Calculated properties

In4MnPd5 (P4/mmm, #123), cell parameters taken from Mg4MnPd5 by SevenNet-l3i5 (machine-learned potential) => arithmetic mean of the Voigt and Reuss shear moduli 24.86 GPa, E_Hill 71.12 GPa, elastic stiffness coefficient c11 174.1 GPa, elastic stiffness coefficient c12 160.8 GPa, elastic stiffness coefficient c13 171.3 GPa, elastic stiffness coefficient c33 206.0 GPa
W2Mo2Se3Te5 (P3m1), -4.5% biaxial strain in the (0001) plane by r2SCAN+rVV10 => out-of-plane strain ε⊥ for the (0001) orientation 2.314 %
RhSn2 (Fddd, #70) by PET-MAD-S 1.6 (machine-learned potential) (remark: without LO-TO splitting) => ω_max(Γ) 202 cm-1
Hf3PtS2Se6 (P2/m, #10), uniaxial strain ∥ [010]: +1% by r2SCAN+D3(BJ) => atomic volume 23.7 Å3/atom
Pt2Si3 (P-3m1), on the lattice of Pt2Al3 by DFT-PBEsol => average nearest-neighbor distance 2.435 Å, average first-shell bond length around the Si site 2.756 Å
Ga4Al4P5As3 (Pmm2) by DFT-r2SCAN => atomic volume 21.2 Å3/atom
Ti4CuNi (P4/mmm), at 8 GPa by rVV10 => calculated band gap 0.00 eV
SbAs3Se6 (P21/m, #11), uniaxial strain ∥ [100]: -0.8% by PET-OMAD-S+D3(BJ) (machine-learned potential) => atomic volume 22.6 Å3/atom
Cu3AsS4 (P-43m, #215), -0.8% biaxial strain parallel to (001) by MACE-MPA-0 (machine-learned potential) => atomic volume 18.6 Å3/atom; vs observed: unstrained Cu3AsS4 (Pmn21): volume = 18.46 Å³/atom (diffraction)
CoCuSn3 (P63mc, #186) by SCAN+rVV10 => calculated band gap 0.00 eV
La4PtNi2Pd (Pmm2) by DFT-r2SCAN => formation energy -0.65 eV atom⁻¹
HfVS3Te (P3m1) by r2SCAN+rVV10 => electronic density of states near the Fermi level (within about 0.2 eV) 0.399 states/eV per atom, spin polarization near EF 75.99 %, maximum site-projected spin moment 1.531 Bohr magnetons
aluminum orthophosphate (AlPO4) (P21, #4) by DFT (LDA) => atomic volume 14.3 Å3/atom; vs observed: AlPO4 (P3221): volume = 12.88 Å³/atom (298 K, diffraction)
Ga3AlSe3S (P3m1) by PET-MAD-S 1.6+D3(BJ) (machine-learned potential) => atomic volume 23.7 Å3/atom
C2H7NS (Cc) by r2SCAN+rVV10+SOC => orientationally averaged effective hole mass (harmonic average) 1.296 m_e
Ca4Zn2Al (R-3m, #166) by DFT-PBEsol => atomic volume 27.0 Å3/atom
Ca3PbSe4 (P4/mmm, #123) by vdW-DF-cx => elastic stiffness coefficient c13 16.00 GPa, elastic stiffness coefficient c33 124.2 GPa, elastic stiffness coefficient c44 21.87 GPa, isotropic Poisson ratio (VRH) 0.242, longitudinal acoustic velocity (polycrystalline average) 4.382 km s⁻¹, transverse elastic wave velocity in the polycrystal 2.557 km s⁻¹
HgMgSeTe (R3m, #160) by DFT-PBEsol => wavenumber of the lowest-lying optical phonon at the Brillouin zone centre (negative if imaginary) 25.03 cm-1
CoCu7 (P2/m, #10) by EAM (force field) => wavenumber of the lowest-lying optical phonon at the Brillouin zone centre (negative if imaginary) 77.11 cm-1
CrFeSi2 (Fm-3m, #225) by DFT-PBEsol => maximum site-projected spin moment 0.823 Bohr magnetons
Cl (Fmmm) by HSE06+BSE => Eb (lowest direct exciton) 2.813 eV, lowest bright exciton energy 2.669 eV
Mg2ScSbN4 (Pmn21, #31) by DFT-HSE06 => calculated smallest direct gap 3.661 eV
HfSn4Se10 (P-3m1) by SevenNet-l3i5+D3(BJ) (machine-learned potential) => formation energy -0.57 eV atom⁻¹
HgCr2O4 (I41/amd) by DFT-r2SCAN => net magnetization 0.00 μB per atom